Crystal; Space group; System; Theory; Remark; Result; experiment
ordered In0.5Ga0.5Se; -; two-dimensional crystal; DFT (PBEsol); -; "calculated max. energy gap near E_F 1.634 eV; calculated energy gap between occupied and unoccupied states 1.634 eV"; -
HfSSe; -; neutral selenium vacancy in a sheet, 36 atoms per supercell; DFT (PBE); -; "calculated max. energy gap near E_F 1.062 eV; calculated energy gap between occupied and unoccupied states 0.000 eV"; -
Cs2LiInCl4; P4mm, tetragonal; sulfur substitutional on chlorine (next to 1 Li), 1/16 substitution; r²SCAN0; doubtful; calculated max. energy gap near E_F 2.775 eV; -
MgCdZn4O6; Cm, monoclinic; neutral native oxygen interstitial, 24 atoms per supercell; HSE06@PBE; -; "calculated max. energy gap near E_F 2.611 eV; calculated energy gap between occupied and unoccupied states 2.611 eV"; -
willemite-II Si3N4; -; -; HSE06@PBE; -; "calculated max. energy gap near E_F 5.559 eV; calculated energy gap between occupied and unoccupied states 5.559 eV"; Si3N4 (amorphous): band gap = 5.0 eV (stoichiometric)
ordered In1.5Ga0.5O3; R3, rhombohedral; neutral indium-on-gallium antisite defect, 40 atoms per supercell; HSE06@PBE; -; "calculated max. energy gap near E_F 2.941 eV; calculated energy gap between occupied and unoccupied states 2.941 eV"; -
ThO2; I4/mmm, tetragonal; ε_biaxial = -2%, strain plane (001); HSE06+D3(BJ); -; "calculated max. energy gap near E_F 6.117 eV; calculated energy gap between occupied and unoccupied states 6.117 eV"; unstrained ThO2 (Fm-3m): band gap = 5.75 eV
Y2Sc2InN5; C2/m, monoclinic; -; PBE0; -; "calculated max. energy gap near E_F 2.452 eV; calculated energy gap between occupied and unoccupied states 2.452 eV"; -
TiSiC2; Cm, monoclinic; arsenic substitutional on carbon (site 8 of 8), 1/24 substitution; HSE06 hybrid DFT; doubtful: the moment doesn't fit the electron count, so bands are partly filled on this k-mesh; "calculated max. energy gap near E_F 0.875 eV; calculated energy gap between occupied and unoccupied states 0.000 eV; total spin moment per cell 0.500 μB; maximum site-projected spin moment 0.091 μB"; -
YCdInO4; R3m, rhombohedral; neutral native oxygen interstitial, 28 atoms per supercell; DFT (PBE); -; "calculated max. energy gap near E_F 1.172 eV; calculated energy gap between occupied and unoccupied states 1.172 eV"; -
ordered NaMgSb0.75P0.25; Cm, monoclinic; neutral antimony-on-phosphorus antisite defect, 48 atoms per supercell; HSE06 hybrid DFT; -; "calculated max. energy gap near E_F 1.246 eV; calculated energy gap between occupied and unoccupied states 1.246 eV"; -
ordered Hf0.5Zr0.5GeO4; I-4, tetragonal; gallium substitutional on germanium (site 2 of 2), 1/4 substitution; DFT (PBEsol); -; "calculated max. energy gap near E_F 4.040 eV; calculated energy gap between occupied and unoccupied states 0.000 eV"; -
BaI2; P31m, trigonal; neutral iodine vacancy (4-fold site), 27 atoms per supercell; HSEsol; -; "calculated max. energy gap near E_F 3.110 eV; calculated energy gap between occupied and unoccupied states 0.584 eV; total spin moment per cell 1 μB; maximum site-projected spin moment 0.022 μB"; -
ZrSnS4; P-3m1; Ti substituting for Zr, 1 in 4; HSE06 hybrid DFT; -; "calculated max. energy gap near E_F 1.449 eV; calculated energy gap between occupied and unoccupied states 1.449 eV"; -
GaP; R-3m, rhombohedral; neutral native phosphorus interstitial, 28 atoms per supercell; HSE06 hybrid DFT; -; "calculated max. energy gap near E_F 0.237 eV; calculated energy gap between occupied and unoccupied states 0.237 eV; total spin moment per cell 1 μB; maximum site-projected spin moment 0.170 μB"; undoped GaP (sphalerite): band gap = 2.3 eV
Cd2HgSeTe2; P3m1, trigonal; -; HSEsol; -; "calculated max. energy gap near E_F 0.392 eV; calculated energy gap between occupied and unoccupied states 0.392 eV"; -
GaAlO3; Cm; neutral O vacancy (next to 1 Al and 3 Ga), 30-atom cell; HSE06@PBE; -; "calculated max. energy gap near E_F 3.859 eV; calculated energy gap between occupied and unoccupied states 3.859 eV"; GaAlO3 (alloy, R-3c): band gap = 6.45 eV (film, XPS energy-loss onset)
cubic perovskite SrTiO3; -; neutral strontium vacancy, 40 atoms per supercell; DFT (PBE); -; "calculated max. energy gap near E_F 1.940 eV; calculated energy gap between occupied and unoccupied states 0.000 eV"; undoped SrTiO3 (Pm-3m): band gap = 3.2 eV (bulk)
rock-salt ZnO; Fm-3m, cubic; neutral native oxygen interstitial, 32 atoms per supercell; WC; -; "calculated max. energy gap near E_F 0.975 eV; calculated energy gap between occupied and unoccupied states 0.975 eV"; undoped ZnO (P63mc): band gap = 3.3 eV (298 K)
β-Ge3N4; -; sulfur substitutional on nitrogen (site 2 of 2), 1/16 substitution; optB88-vdW; -; "calculated max. energy gap near E_F 1.288 eV; calculated energy gap between occupied and unoccupied states 0.000 eV"; -
ScBiSb2Se3Te3; -; lead substitutional on antimony (next to 2 Se and 4 Te) in a sheet, 1/4 substitution; DFT (PBE); -; "calculated max. energy gap near E_F 0.820 eV; calculated energy gap between occupied and unoccupied states 0.000 eV"; -
spinel CdAl2O4; -; neutral aluminum vacancy, 28 atoms per supercell; DFT (PBE); -; "calculated max. energy gap near E_F 2.217 eV; calculated energy gap between occupied and unoccupied states 0.000 eV"; -
zinc-blende Si0.5Ge0.5; F-43m, cubic; neutral silicon-on-germanium antisite defect, 54 atoms per supercell; HSE06 hybrid DFT; -; "calculated max. energy gap near E_F 1.269 eV; calculated energy gap between occupied and unoccupied states 1.269 eV"; Si0.5Ge0.5 (alloy, amorphous): optical gap = 1.45 eV (film, hydrogenated a-Si,Ge:H, about 50 at.% Ge, glow discharge, Tauc plot)
InSbSTe2; R3m, rhombohedral; -; r²SCAN+D4; doubtful; calculated max. energy gap near E_F 0.618 eV; -
Cu2SO4; Fddd, orthorhombic; neutral oxygen vacancy, 28 atoms per supercell; r²SCAN+rVV10; -; "calculated max. energy gap near E_F 1.390 eV; calculated energy gap between occupied and unoccupied states 1.390 eV"; -
K2PO3F; Pnma, orthorhombic; neutral potassium vacancy (7-fold site), 28 atoms per supercell; HSE06 hybrid DFT; -; "calculated max. energy gap near E_F 6.020 eV; calculated energy gap between occupied and unoccupied states 0.000 eV; total spin moment per cell 1 μB; maximum site-projected spin moment 0.107 μB"; -
ordered Cd0.5Zn0.5S; P-4m2, tetragonal; gold substitutional on cadmium, 1/8 substitution; r2SCAN meta-GGA; -; "calculated max. energy gap near E_F 1.480 eV; calculated energy gap between occupied and unoccupied states 0.000 eV"; -
GeSi5N8; R-3m; neutral Si vacancy (4-fold site), 28-atom cell; r2SCAN meta-GGA; -; "calculated max. energy gap near E_F 1.663 eV; calculated energy gap between occupied and unoccupied states 0.000 eV"; -
CdHgZnS3; P3m1; under +2% of biaxial strain in the (0001) plane (on the ordered crystal's own axes); DFT (PBE); -; "calculated max. energy gap near E_F 0.452 eV; calculated energy gap between occupied and unoccupied states 0.452 eV"; -
Sn3PbTe4; Pm-3m, cubic; -; B3LYP; -; "calculated max. energy gap near E_F 0.843 eV; calculated energy gap between occupied and unoccupied states 0.843 eV"; -
ordered Cd0.5Mg0.5WO4; P2, monoclinic; neutral native oxygen interstitial, 24 atoms per supercell; HSE06@PBE; -; "calculated max. energy gap near E_F 4.350 eV; calculated energy gap between occupied and unoccupied states 4.350 eV"; -
cubic antiperovskite Na3OCl; -; neutral native oxygen interstitial, 40 atoms per supercell; r2SCAN meta-GGA; -; "calculated max. energy gap near E_F 1.722 eV; calculated energy gap between occupied and unoccupied states 0.000 eV"; -